We ran v2-sregTM on C40 TaSi2 (P6422, hexagonal) and found that its calculated bandgap energy is 0.0 eV. Measurements on TaSi2 (P6422) find a band gap of 0 eV (a metal, no gap). We ran r2SCAN+rVV10 on CdGeI4 (C2/m) (at 4 GPa) and found that its calculated bandgap energy is 1.9 eV. When Mg3Cd2Zn3S8 (Cm, monoclinic) (at 12 GPa) is calculated with HSE06@PBE, the calculated bandgap energy is 3.3 eV. We ran HSE06 on GeO2 (I41/amd) and found that its calculated bandgap energy is 4.6 eV. As measured, GeO2 (amorphous) has an optical gap of 5.63 eV. We ran BEEF-vdW on Ag3GeF7 (R3m, rhombohedral) and found that its calculated bandgap energy is 1.1 eV. When Sn4Pb2STe5 (P3m1, trigonal) is calculated with PBE0 (remark: doubtful: the cells may differ in a second way, such as a distortion that only some of them made, so their differences needn't come from the stated change), the calculated bandgap energy is 0.9 eV. When NbAs (I41md, tetragonal) (+1.12% shear strain between [001] and [110]) is calculated with r2SCAN-L, the calculated bandgap energy is 0.0 eV. In experiments on unstrained NbAs (I41md), the band gap is 0 eV (a metal, no gap). When BaPbGa4O8 (Pm, monoclinic) (on the lattice of BaPbAl4O8) is calculated with PBEsol, the calculated bandgap energy is 3.1 eV. When Y3InS6 (Cmc21) (-1.5% uniaxial strain along [100]) is calculated with HSE06, the calculated bandgap energy is 3.0 eV. When CClN (Pmmn) (at 3 GPa) is calculated with rVV10, the calculated bandgap energy is 4.8 eV. We ran r2SCAN on La2PtAs2 (P63/mmc, hexagonal) (-3% biaxial strain in the (0001) plane) and found that its calculated bandgap energy is 0.0 eV. When Ir3Ge7-type Mo3Sb7 (+2% uniaxial strain along [001]) is calculated with PBEsol, the calculated bandgap energy is 0.0 eV. When ScGe2BiTe5 (P3m1) is calculated with GW (G0W0 from PBEsol), the calculated bandgap energy is 0.9 eV. We ran HSE06 on TaRuCoGa (F-43m, cubic) (+1% biaxial strain in the (111) plane) and found that its calculated bandgap energy is 0.0 eV. We ran PBEsol on TiNi4Si5 (P4/mmm, tetragonal) and found that its calculated bandgap energy is 0.0 eV. We ran HSE06 on SrB2PtO6 (R-3, rhombohedral) (-3.6% biaxial strain in the (0001) plane) and found that its calculated bandgap energy is 4.3 eV.